Simulation summary

compound  space group  case  functional  remark  semilocal electron affinity [eV]  semilocal ionisation energy [eV]  observed
orthorhombic Sn3Rb2O7  Pnma, No. 62  (001) facet  r²SCAN+rVV10  -  2.86  5.28  -
LiGaO2  Pna21  (010) surface  r2SCAN meta-GGA  -  3.22  7.19  -
Cs2BaP2O7  P21/c  (100) surface  r²SCAN+rVV10  -  0.07  5.54  -
rhombohedral CaNaBr3  R-3, No. 148  (0001) facet  r²SCAN+rVV10  -  3.28  8.60  -
monoclinic Ag3ScP2O8  C2/m, No. 12  (112) facet  r²SCAN+rVV10  a learned potential puts a cut that couldn't be used 0.06 J/m² lower; the crystal distorts in a learned potential  3.99  6.09  -
ilmenite-type MgSnO3  R-3  (0001) surface  r2SCAN meta-GGA  -  2.69  6.22  -
TlAsO3  R-3  (0001) surface  r²SCAN+rVV10  -  2.50  5.32  -
rhombohedral BiAlCdTe  R3m, No. 160  (11-20) facet  r²SCAN+rVV10  -  4.12  4.78  -
MgGeP2  I-42d  (110) surface  r2SCAN meta-GGA  -  3.79  5.52  -
LiSi2N3  Cmc21  (110) surface  r2SCAN meta-GGA  -  -0.03  5.73  -
Mg2Te3O8  C2/c  (110) surface  r2SCAN meta-GGA  about 0.3 eV less on a face of like energy  2.51  6.44  -
Ga4GeC4  P63mc  (0001) surface  r²SCAN+rVV10  -  2.36  3.32  -
triclinic La4Se7S  P1, No. 1  (001) facet  r²SCAN+rVV10  -  4.79  5.13  -
tetragonal CdMgGe2P4  I-4, No. 82  (110) facet  r²SCAN+rVV10  -  3.80  5.52  -
soluble anhydrite (CaSO4)  P6_222, No. 180  (10-10) facet  r2SCAN meta-GGA  -  1.33  7.87  -
chalcopyrite CdGeP2  -  (110) facet  r²SCAN+rVV10  -  4.20  5.36  CdGeP2 (chalcopyrite, I-42d): electron affinity = 3.98 eV
sodalite-type Al6Cd4O12Te  -  (100) facet  r²SCAN+rVV10  a learned potential puts a cut that couldn't be used 0.65 J/m² lower  4.72  7.83  -
zinc-blende GaP  F-43m, No. 216  (110) facet  r²SCAN+rVV10  -  3.74  5.52  electron affinity = 3.45 eV (single crystal, (110) face, cleaved surface, approximate preliminary value, photoemission), ionisation energy = 6.01 eV ((110) face)
spinel Fe2MnO4  Fd-3m, No. 227  (100) facet  r²SCAN+U+rVV10  -  3.93  4.92  -
InGaTe3  Cc  (010) surface  r²SCAN+rVV10  -  3.92  4.82  -
rhombohedral MoSr3O6  R-3, No. 148  (21-34) facet  r²SCAN+rVV10  about 0.5 eV less on a face of like energy  2.14  5.04  -
orthorhombic Bi2LiKS4  Cmcm, No. 63  (001) facet  r²SCAN+rVV10  -  3.13  4.33  -
hexagonal Cs2S2O6  P6_3mc, No. 186  (10-10) facet  r²SCAN+rVV10  about 1.2 eV more on a face of like energy  -0.32  5.74  -
trigonal UCr2O6  P-31m, No. 162  (10-11) facet  r²SCAN+rVV10  about 0.8 eV more on a face of like energy  4.92  5.81  -